Simulation summary

Calculations on CrPd6Au2 intermetallic [C2/m, #12] with MACE-MPA-0 (machine-learned potential) (remark: not the ground state) yield a formation energy from the elements of -0.06 eV/atom.

With LAK, we obtain for Ag4CuAuBi2Te8 [I-4m2, #119] (remark: doubtful: it includes the strain energy of another functional's geometry) a formation energy from the elements of 0.07 eV/atom.

With revPBE0, we obtain for potassium niobate (KNbO3) [Amm2, #38] (shear strain of +3% between the [001] and [100] directions) (remark: doubtful: the cells may differ in a second way, such as a distortion that only some of them made, so their differences needn't come from the stated change) a calculated lowest direct bandgap of 5.379 eV.

With GGA-PBEsol, we obtain for Ga8AsP3Sb4 [C2, #5] a directionally averaged hole effective mass (harmonic mean) of 0.100 m0.

With rVV10, we obtain for C6Al2Cl10N2S4 [P-1, #2] (at 1 gigapascals) a volume per atom of 20.5 Å^3/atom. In the lab, C6Al2Cl10N2S4 (P-1) at ambient pressure shows a volume of 22.63 Å³/atom (293 K, diffraction).

With r²SCAN, we obtain for MnFeCo2Ni4 intermetallic [Pmm2, #25] ((001)-plane biaxial strain: -4.5%, cell clamped out of plane) an avg. NN distance r_NN of 2.390 angstrom, a shortest center-to-vertex distance in the Mn coordination polyhedron of 2.390 angstrom and a distance from Mn to its farthest first-shell neighbor of 2.495 angstrom.

Calculations on RhCo6Pt intermetallic [P4/mmm, #123] ((100)-plane biaxial strain: -4.5%, cell clamped out of plane) with r²SCAN yield a density of electronic states g(E) within roughly 0.2 eV on either side of the Fermi level of 0.839 states/eV per atom, a spin polarization around the Fermi energy of -63.58 % and a highest spin moment of any atom of 1.934 μ_B.

With HSEsol, we obtain for Na2ZrTeO6 [R-3, #148] a calculated band gap E_g of 4.33 eV.

With DFT-LDA, we obtain for Mn3GaVSe8 (manganese gallium vanadium selenide) [R3m, #160] a magnetization M of 0.39 Bohr magnetons per atom.

With HSE, we obtain for niobium(V) oxide (Nb2O5) [C2/m, #12] (shear strain of +3.38% between the [100] and [010] directions) a conduction-band effective mass of 0.73 m0. As measured, unstrained Nb2O5 (phase not stated) has an electron mass of 3 m_e (density-of-states).

With BEEF-vdW, we obtain for KBa2O6I [Fm-3m, #225] a Voigt–Reuss–Hill shear modulus of 27.59 GPa, a Young's modulus (Voigt–Reuss–Hill average) of 73.04 GPa, a stiffness matrix element C11 of 152.5 GPa, a stiffness matrix element C12 of 27.31 GPa and a stiffness matrix element C44 of 14.77 GPa.

Calculations on LaInHgS3 [Cmcm] with r²SCAN yield a volume per atom of 28.4 Å^3/atom.

Calculations on FeSi5 [I4/mcm] (-1% biaxial strain in the (001) plane) with HSE yield a calculated band gap E_g of 0.00 eV.

Calculations on Mg2CdZnS4 [P3m1] (P3m1 order with 30% unlike pairs) with SCAN+rVV10 (remark: doubtful: it includes the strain energy of another functional's geometry) yield an E_rel (reference: P3m1 ordering, 20% unlike pairs) of 1.537 meV atom⁻¹.

With r²SCAN, we obtain for IrNi3Cu3 intermetallic [I4mm, #107] a magnetization M of 0.31 Bohr magnetons per atom.

Calculations on Y2ScInO6 (yttrium scandium indium oxide) [R-3, #148] with SevenNet-l3i5+D3(BJ) (machine-learned potential) yield a bulk modulus K of 124 GPa.

With PBEsol+D3, we obtain for BaCa3O4 [Pm-3m] a volume per atom of 15.6 Å^3/atom.

Calculations on Pb2CoVO6 (lead cobalt vanadium oxide) [Fm-3m, #225] (at the lattice parameters of Pb2CoNbO6) with r²SCAN yield a density of electronic states g(E) within roughly 0.2 eV on either side of the Fermi level of 0.359 states/eV per atom, a spin polarization around the Fermi energy of -99.84 % and a highest spin moment of any atom of 2.986 μ_B.

Calculations on VSnTeS2Se [Cm, #8] with rVV10 yield a volume per atom of 24.8 Å^3/atom.

With TASK, we obtain for WMo2Ni2 intermetallic [I4mm, #107] (uniaxial strain ε = -0.8% along [001]) a calculated band gap E_g of 0.00 eV.

Calculations on NaInSnF6 [P312] with PET-OMat-S (machine-learned potential) yield a stiffness matrix element C44 of 8.14 GPa, a Voigt-Reuss-Hill Poisson ratio ν_VRH of 0.327, a speed of sound (longitudinal, polycrystalline) of 2.905 km/s, a S-wave velocity of the polycrystalline material of 1.474 km/s and an elastic Debye temperature θ_D of 184.0 K.

Calculations on Ru4SiGe [Pmn21, #31] with GGA-PBEsol yield a lowest ω_opt(Γ) (< 0 if imaginary) of 98.09 cm-1.

Calculations on VS2H [R3m, #160] with r2SCAN+D3(BJ) yield a directionally averaged hole effective mass (harmonic mean) of 2.357 m0.

Calculations on beta-arsenic tritelluride [R-3m, #166] (ε_biax = +1.5% in the (0001) plane) with HSE12 yield a calculated band gap E_g of 0.41 eV. As measured, unstrained As2Te3 (amorphous) has an optical gap of 0.82 eV (298 K, Tauc extrapolation, quadratic law, optical absorption).